{"compound": "trigonal dihafnium nitride", "space_group": "P-3m1", "method": "MACE-MPA-0 (machine-learned potential)", "mean atomic volume [Å³/atom]": 16}
{"compound": "orthorhombic barium copper silver arsenide Ba2CuAgAs2", "space_group": "Amm2", "method": "PBEsol", "mean atomic volume [Å³/atom]": 30}
{"compound": "tetragonal Zr4CoGa intermetallic", "space_group": "P4/mcc", "method": "PET-OMat-S (machine-learned potential)", "mean atomic volume [Å³/atom]": 19}
{"compound": "tetragonal Cs2PbCl2Br2", "space_group": "I4/mmm", "method": "r2SCAN", "mean atomic volume [Å³/atom]": 41}
{"compound": "monoclinic NbMoS2Se2", "space_group": "Cm", "method": "r2SCAN+D3(BJ)", "mean atomic volume [Å³/atom]": 20}
{"compound": "CaMoO4", "space_group": "I41/amd", "expt.": "CaMoO4 (I41/a): volume = 12.98 Å³/atom (diffraction)", "method": "PET-OMat-S (machine-learned potential)", "mean atomic volume [Å³/atom]": 15}
{"compound": "rhombohedral Zr3Nb3Au2 intermetallic", "space_group": "R32", "method": "r2SCAN", "mean atomic volume [Å³/atom]": 19}
{"compound": "hexagonal NbAu2 intermetallic", "space_group": "P6/mmm", "expt.": "volume = 16.89 Å³/atom (diffraction)", "method": "r2SCAN", "mean atomic volume [Å³/atom]": 17}
{"compound": "tetragonal hafnium titanium indium carbide Hf2Ti4In2C", "space_group": "I4/mmm", "method": "PBEsol", "mean atomic volume [Å³/atom]": 17}
{"compound": "tetragonal CaMg2CdTe2Se2", "space_group": "I4/mmm", "method": "r2SCAN", "mean atomic volume [Å³/atom]": 26}
{"compound": "Li2TlCl3", "space_group": "Immm", "method": "HSE06", "mean atomic volume [Å³/atom]": 23}
{"compound": "FeSc2Ge2", "space_group": "Immm", "method": "PBEsol", "mean atomic volume [Å³/atom]": 17}
{"compound": "triclinic Cd2SnSeS3", "space_group": "P1", "method": "PBEsol", "mean atomic volume [Å³/atom]": 26}
{"compound": "orthorhombic ordered Zn0.5Cd0.5Ac2O4", "space_group": "Cmmm", "method": "r2SCAN", "mean atomic volume [Å³/atom]": 16}
{"compound": "tetragonal LaYMg4Cd2 intermetallic", "space_group": "P4/mmm", "method": "GAM", "mean atomic volume [Å³/atom]": 25}
{"compound": "NbVS4", "space_group": "C2/m", "method": "r2SCAN+D3(BJ)", "mean atomic volume [Å³/atom]": 18}
{"compound": "orthorhombic indium gallium arsenide In2GaAs3", "space_group": "Cmc2_1", "method": "r2SCAN", "mean atomic volume [Å³/atom]": 26}
{"compound": "rhombohedral strontium scandium bismuth oxide Sr2ScBiO6", "space_group": "R-3", "method": "HSE06", "mean atomic volume [Å³/atom]": 14}
{"compound": "monoclinic Y5ScNi2Zn4 intermetallic", "space_group": "C2/m", "method": "HSE06", "mean atomic volume [Å³/atom]": 21}
{"compound": "orthorhombic Co7Cu2Ag intermetallic", "space_group": "Amm2", "method": "EAM (force field)", "mean atomic volume [Å³/atom]": 12}
{"compound": "orthorhombic hafnium iron boride HfFeB4", "space_group": "Cmmm", "method": "MACE-MPA-0 (machine-learned potential)", "mean atomic volume [Å³/atom]": 9}
{"compound": "monoclinic copper tin gallium oxide CuSn2GaO4", "space_group": "C2/m", "method": "HSE06", "mean atomic volume [Å³/atom]": 14}
{"compound": "trigonal tin nickel selenide SnNi2Se3", "space_group": "P-3m1", "method": "HSE06", "mean atomic volume [Å³/atom]": 19}
{"compound": "monoclinic vanadium tin selenide VSnSe4", "space_group": "C2/m", "method": "rVV10", "mean atomic volume [Å³/atom]": 24}
{"compound": "trigonal ordered Hf0.5Zr1.5Al", "space_group": "P-3m1", "method": "PBEsol", "mean atomic volume [Å³/atom]": 20}
{"compound": "BaCu2InSeS3", "space_group": "Cm", "method": "N12", "mean atomic volume [Å³/atom]": 22}
{"compound": "tetragonal Mg4RhNi intermetallic", "space_group": "I422", "method": "MACE-MPA-0 (machine-learned potential)", "mean atomic volume [Å³/atom]": 18}
{"compound": "monoclinic Bi2Te2Se", "space_group": "C2/m", "method": "PET-OMAD-S+D3(BJ) (machine-learned potential)", "mean atomic volume [Å³/atom]": 30}
{"compound": "rhombohedral calcium titanium antimonide CaTiSb2", "space_group": "R3m", "method": "PET-OMat-S (machine-learned potential)", "mean atomic volume [Å³/atom]": 27}
{"compound": "tetragonal ordered In0.5Al0.5Po", "space_group": "I4/mcm", "method": "HSE06", "mean atomic volume [Å³/atom]": 33}
{"compound": "tetragonal Hf8Ti4OsRu3 intermetallic", "space_group": "I4/mmm", "method": "PBEsol", "mean atomic volume [Å³/atom]": 18}
{"compound": "orthorhombic zinc(II) selenide", "space_group": "Pmmn", "expt.": "ZnSe (F-43m): volume = 22.76 Å³/atom (diffraction)", "method": "HSE06", "mean atomic volume [Å³/atom]": 25}